PET-OMat-S (machine-learned potential) predicts that AgCuCdSiSe4 (I-4) (remark: without LO-TO splitting) has a highest-frequency Γ mode without LO–TO splitting of 383 cm⁻¹.
PET-OMAD-S+D3(BJ) (machine-learned potential) predicts that SiH8 (I-4m2) (at 1 GPa) (remark: without LO-TO splitting) has a highest-frequency Γ mode without LO–TO splitting of 4068 cm⁻¹.
r2SCAN gives AgCu intermetallic (#123) (remark: without LO-TO splitting) a highest-frequency Γ mode without LO–TO splitting of 200 cm⁻¹.
MACE-MPA-0 (machine-learned potential) gives Sc2NiVO6 (R3) (remark: without LO-TO splitting) a highest-frequency Γ mode without LO–TO splitting of 638 cm⁻¹.
PBEsol predicts that Sr₄Sb₂Se (#139) (remark: without LO-TO splitting) has a highest-frequency Γ mode without LO–TO splitting of 271 cm⁻¹.
PET-MAD-S 1.6 (machine-learned potential) gives K₂SiS₃ (#12) (remark: without LO-TO splitting) a highest-frequency Γ mode without LO–TO splitting of 581 cm⁻¹.
SevenNet-l3i5 (machine-learned potential) predicts that TmCd3 (Pm-3m) (remark: without LO-TO splitting) has a highest-frequency Γ mode without LO–TO splitting of 100 cm⁻¹.
PBEsol gives Mg₃STe₂ (#156) (remark: without LO-TO splitting) a highest-frequency Γ mode without LO–TO splitting of 379 cm⁻¹.
MACE-MPA-0 (machine-learned potential) predicts that Ba₂Mg₂As₂O (#139) (remark: without LO-TO splitting) has a highest-frequency Γ mode without LO–TO splitting of 291 cm⁻¹.
PET-OMat-S (machine-learned potential) gives cobalt copper carbide (Co₃Cu₃C₂) (#155) (remark: without LO-TO splitting) a highest-frequency Γ mode without LO–TO splitting of 681 cm⁻¹.
PBEsol gives zinc-blende HgSe (F-43m) (on the lattice of CdSe) (remark: without LO-TO splitting) a highest-frequency Γ mode without LO–TO splitting of 134 cm⁻¹. As measured, unstrained HgSe (F-43m) has a highest zone-centre phonon of 132 cm⁻¹ (far-infrared reflectivity).
PBEsol predicts that LiBa4Ta3O12 (Im-3m) (remark: without LO-TO splitting) has a highest-frequency Γ mode without LO–TO splitting of 813 cm⁻¹.
SevenNet-0 (machine-learned potential) predicts that scandium lutetium gallium oxide (Sc₆LuGaO) (#216) (remark: without LO-TO splitting) has a highest-frequency Γ mode without LO–TO splitting of 352 cm⁻¹.
PET-MAD-S 1.6 (machine-learned potential) gives Na₂CdGeS₄ (#31) (remark: without LO-TO splitting) a highest-frequency Γ mode without LO–TO splitting of 395 cm⁻¹.
MACE-MPA-0 (machine-learned potential) gives calcium strontium uranium oxide (Ca₂SrUO₆) (#148) (remark: without LO-TO splitting) a highest-frequency Γ mode without LO–TO splitting of 676 cm⁻¹.
MACE-MPA-0 (machine-learned potential) predicts that CaBi2S4 (I422) (remark: without LO-TO splitting) has a highest-frequency Γ mode without LO–TO splitting of 236 cm⁻¹.
PET-MAD-S 1.6 (machine-learned potential) gives calcium strontium telluride (Ca₄SrTe₅) (#166) (remark: without LO-TO splitting) a highest-frequency Γ mode without LO–TO splitting of 227 cm⁻¹.
optB88-vdW gives Au2SnSb (P4/mmm) (remark: without LO-TO splitting) a highest-frequency Γ mode without LO–TO splitting of 135 cm⁻¹.
MACE-MPA-0 (machine-learned potential) gives AlZrSc₅Sn intermetallic (#38) (remark: without LO-TO splitting) a highest-frequency Γ mode without LO–TO splitting of 229 cm⁻¹.
r2SCAN gives Pt2Ag3 (I4/mmm) (remark: without LO-TO splitting) a highest-frequency Γ mode without LO–TO splitting of 175 cm⁻¹.
PET-OMAD-S (machine-learned potential) predicts that NaCu₂AsSe₄ (#111) (remark: without LO-TO splitting) has a highest-frequency Γ mode without LO–TO splitting of 217 cm⁻¹.
HSE06 gives FeCo4Pt (F-43m) (remark: doubtful: the run may have ended in a false, metastable or unconverged electronic or spin state; without LO-TO splitting) a highest-frequency Γ mode without LO–TO splitting of 383 cm⁻¹.
PET-OMat-S (machine-learned potential) gives As₆WO₁₂ (#148) (remark: without LO-TO splitting) a highest-frequency Γ mode without LO–TO splitting of 834 cm⁻¹.
MACE-MPA-0 (machine-learned potential) gives CoPt (Pnma) (remark: without LO-TO splitting) a highest-frequency Γ mode without LO–TO splitting of 201 cm⁻¹.